Computed values

Rh₂Sr₃ (P4/mbm) by r2SCAN => average volume per atom 28.7 Å³/atom
Li8Ba3Ca3Si4N12 (C2) by r2SCAN+rVV10 => average volume per atom 12.1 Å³/atom
Ge₆PoS₂₃Si₆ (P1) by r2SCANh => average volume per atom 23.9 Å³/atom
RbTe₈Y₃ (P2₁/c) by r2SCAN+rVV10 => average volume per atom 32.8 Å³/atom
β-Mo₂NdO₈Rb by r2SCAN+rVV10 => average volume per atom 16.4 Å³/atom; vs expt.: volume = 16.66 Å³/atom (diffraction)
ordered Ga₀.₇₅Al₀.₂₅Te (P3m1) by r2SCAN+rVV10 => average volume per atom 30.7 Å³/atom
Al₈Mo₁₁N₂₄Re (Amm2) by PBEsol => average volume per atom 9.6 Å³/atom
C₄Hf₂O₃Zr₄ (P2₁/m) by PBEsol => average volume per atom 12.2 Å³/atom
O₇Sc₂Th₂ (Fd-3m) by r2SCAN => average volume per atom 13.6 Å³/atom
L10 FeNi by r2SCAN => average volume per atom 11.2 Å³/atom; vs expt.: volume = 11.49 Å³/atom (diffraction)
AlCu₄Zn (Amm2) by r2SCAN => average volume per atom 12.2 Å³/atom
Ni₄Pd₄W₃ (C2/m) by r2SCAN => average volume per atom 13.4 Å³/atom
InLi₁₃Nb₁₄O₂₈ (P3) by r2SCAN => average volume per atom 9.8 Å³/atom
C₂Hf₃Sb₂ (R-3m) by r2SCAN => average volume per atom 19.1 Å³/atom
Mo₂O₁₁V₂ (C2/m) by r2SCAN+rVV10 => average volume per atom 13.2 Å³/atom
Al₂Au₅Re₂Si₂ (I4/mmm) by r2SCAN => average volume per atom 15.3 Å³/atom
KO₃V (P4mm) by r2SCAN+rVV10 => average volume per atom 12.9 Å³/atom; vs expt.: KO3V (Pbcm): volume = 15.87 Å³/atom (diffraction)
ordered Ta₀.₅Nb₀.₅ (P4₂/mmc) by r2SCAN => average volume per atom 18.5 Å³/atom
ErLaO₃ (P3m1) by r2SCAN => average volume per atom 14.7 Å³/atom; vs expt.: ErLaO3 (Pnma): volume = 15.00 Å³/atom (diffraction)
HfSbSeSi₄TiZr (Amm2) by r2SCAN => average volume per atom 17.5 Å³/atom
Ir2Te3S (P63/mmc), no spin by r2SCAN+rVV10 => average volume per atom 22.7 Å³/atom
B₃Nb₂Sb (Cmcm) by r2SCAN+rVV10 => average volume per atom 13.1 Å³/atom
IrTi (Cmcm) by r2SCAN => average volume per atom 15.3 Å³/atom; vs expt.: IrTi (P4/mmm): volume = 15.21 Å³/atom (diffraction)
O₄ScV (P2/c) by r2SCAN => average volume per atom 10.2 Å³/atom; vs expt.: O4ScV (I41/amd): volume = 11.72 Å³/atom (diffraction)